Calculated properties

[HSE06] samarium oxide fluoride (space group R-3m) (remark: 4f levels left out): calculated least direct gap = 6.24 eV, calculated band gap with spin-orbit coupling = 6.22 eV
[HSE06] Mg2HgS3 (space group Cmc21): calculated least direct gap = 3.02 eV
[r2SCAN+U] YMnW2O8 (space group P-1): calculated least direct gap = 1.01 eV, calculated band gap with spin-orbit coupling = 0.96 eV
[HSEsol] wurtzite-stannite Cu2MgSiS4: calculated least direct gap = 3.08 eV, density = 3.47 g/cm³, energy above competing phases = -14 meV/atom; vs experiment: optical gap 3.2 eV (at an unstated temperature, by diffuse reflectance), density 3.392 g/cm³ (orthorhombic, from X-ray cell)
[HSE06] T-gadolinium orthotantalate: calculated least direct gap = 6.40 eV
[HSE06] BaZn2(AsO4)2 (space group P21/c): calculated least direct gap = 5.20 eV
[HSE06] lead-tin yellow type I (Pb2SnO4) (space group P42/mbc): calculated least direct gap = 3.32 eV, density = 8.01 g/cm³, energy above competing phases = -18 meV/atom
[HSE06] Ca2WO5 (space group Pnma): calculated least direct gap = 4.27 eV
[HSE06] Cr2TiO5 (space group Cmcm): calculated least direct gap = 3.44 eV, density = 4.41 g/cm³, energy above competing phases = 34 meV/atom
[HSE06] Cu2CdSnTe2S2 (space group Fmm2): calculated least direct gap = 0.54 eV, calculated band gap with spin-orbit coupling = 0.47 eV
[HSE06] ordered CuGa0.5Al0.5Se0.5S1.5 (space group P1): calculated least direct gap = 2.38 eV
[HSE06+D3] CuIn2PSe2 (space group I-4m2): calculated least direct gap = 0.96 eV, calculated band gap with spin-orbit coupling = 0.90 eV, density = 5.54 g/cm³, energy above competing phases = 3 meV/atom
[HSE06] KPt2S3 (space group R-3m): calculated least direct gap = 2.08 eV
[HSE06] zinc blende indium monoarsenide (space group F-43m): calculated least direct gap = 0.43 eV; vs experiment: band gap 0.36 eV (zinc blende)
[HSE06+D3] Ga3SiCN3 (space group Pmn21): calculated least direct gap = 3.67 eV, calculated band gap with spin-orbit coupling = 3.66 eV, density = 5.60 g/cm³, energy above competing phases = 58 meV/atom
[HSE06] alpha-FASI (space group Amm2): calculated least direct gap = 0.80 eV, calculated band gap with spin-orbit coupling = 0.46 eV